Calculated properties

- orthorhombic Co5IrWTa (Amm2): HSE06 hybrid DFT (remark: without LO-TO splitting) highest phonon wavenumber at q = 0 (without LO–TO splitting) 308 cm⁻¹
- Bi6Se4S2Te3 (Cm): PET-MAD-S 1.6+D3(BJ) (machine-learned potential) mean atomic volume 30 Å3/atom
- hexagonal Ga2PbPt2 (P63/mmc): BEEF-vdW mean atomic volume 21 Å3/atom
- monoclinic Ag5Mg (C2/m): r2SCAN meta-GGA bulk modulus B0 93 GPa
- tetragonal La2Na2SbCl5 (I4/mmm), under 0.5 GPa: HSE06+D3(BJ) theoretical minimum direct energy gap 0.397 eV
- Fe8Co3Pt2Ni3 (Amm2): PET-OMat-S (machine-learned potential) mean atomic volume 12 Å3/atom
- cubic ZnMnIn2F6 (Fm-3m): DFT (PBEsol) Hill-averaged shear modulus GH 24.42 GPa, Young's modulus E in the Hill approximation 66.51 GPa, elastic stiffness c11 121.2 GPa, elastic stiffness c12 59.72 GPa, elastic stiffness c44 20.94 GPa, largest on-site spin moment 4.524 μB
- YbPt (Pm-3m), -1.2% biaxial strain in the (111) plane: r2SCAN meta-GGA (remark: doubtful: the average over energy may be far from the value at the Fermi level itself, and can even change the other way) D(E) averaged from about 0.2 eV below to about 0.2 eV above EF 9.075 states/eV per atom
- ScPtAgAl (F-43m), on the lattice of ScPtCuAl: HLE17 D(E) averaged from about 0.2 eV below to about 0.2 eV above EF 0.543 states/eV per atom, average electron speed at the Fermi level 4.934 10⁵ m/s
- orthorhombic CCl2F2 (Fdd2), under 2 GPa: r2SCAN+D3(BJ) (remark: doubtful: two programs disagree under rev-vdW-DF2) harmonic average of the effective mass of holes over crystal directions 5.946 m_0
- tetragonal SbOBr (P4/nmm): vdW-DF2 electron effective mass 0.34 m_0
- Fe3Ir4 (I4/mmm): SOGGA D(E) averaged from about 0.2 eV below to about 0.2 eV above EF 1.131 states/eV per atom, spin polarization P close to the Fermi level -8.04 %, largest on-site spin moment 2.257 μB
- orthorhombic CaS2 (Pna21): r2SCAN+D3(BJ) Hill-averaged shear modulus GH 22.81 GPa, Young's modulus E in the Hill approximation 59.82 GPa, ν_VRH 0.311, polycrystalline longitudinal elastic wave velocity vl 5.670 km s⁻¹, aggregate shear-wave velocity VS 2.967 km s⁻¹
- tetragonal Ag2Cu4MoTi (P-4m2): r2SCAN meta-GGA mean atomic volume 15 Å3/atom
- chalcopyrite GaLiSe2: DFT (PBEsol) length of lattice vector a 5.878 Å, cell length c 10.81 Å, D_calc 4.172 g/cm3, mean NN distance 2.451 Å; vs experiment: a = 5.861, c = 10.728 Å (powder X-ray diffraction); GaLiSe2 (Pna21): density 4.24 g/cm³ (single crystal, calculated from X-ray cell)
- LaIr2GeSi (I4mm): AM05 D(E) averaged from about 0.2 eV below to about 0.2 eV above EF 0.384 states/eV per atom
- tetragonal Pd2BaSb2 (I4/mmm), [100] axis strained uniaxially by +3.6%: PET-MAD-S 1.6 (machine-learned potential) energy relative to the unstrained structure 8.820 meV/atom, longitudinal stress in uniaxial tension (+) or compression (−) 3.179 GPa
- monoclinic ZnPb3Se3Te (Pm): DFT (PBEsol) ΔHf -0.4 eV atom⁻¹
- orthorhombic Pb3Sn2Si3 (Amm2), (001) plane strained biaxially by +0.75%: HSE06 hybrid DFT (remark: doubtful: the k-mesh, or the interpolation on it, may be too coarse) D(E) averaged from about 0.2 eV below to about 0.2 eV above EF 0.084 states/eV per atom
- monoclinic GaAgSeSO8 (C2/m), C2/m atomic arrangement with 0% mixed pairs: AM05 (remark: doubtful: it includes the strain energy of another functional's geometry) ΔHf -0.8 eV atom⁻¹
- rhombohedral AlSCl (R3m), [11-20] axis strained uniaxially by +1.6%: r2SCAN+D3(BJ) theoretical minimum direct energy gap 4.325 eV
- tetragonal zircon VBiO4, (100) plane strained biaxially by +1.6%: r2SCAN meta-GGA mean atomic volume 15 Å3/atom; vs experiment: unstrained VBiO4 (I41/amd): volume 14.63 Å³/atom (diffraction)
- tetragonal In2Al3CuSe8 (P-4): HSE06 hybrid DFT mean atomic volume 26 Å3/atom
- monoclinic CuPdRh6 (C2/m), (001) plane strained biaxially by -0.75%: r2SCAN meta-GGA D(E) averaged from about 0.4 eV below to about 0.4 eV above EF 1.272 states/eV per atom, energy relative to the unstrained structure 1.976 meV/atom, average in-plane stress (σxx + σyy)/2 (tensile > 0) -3.204 GPa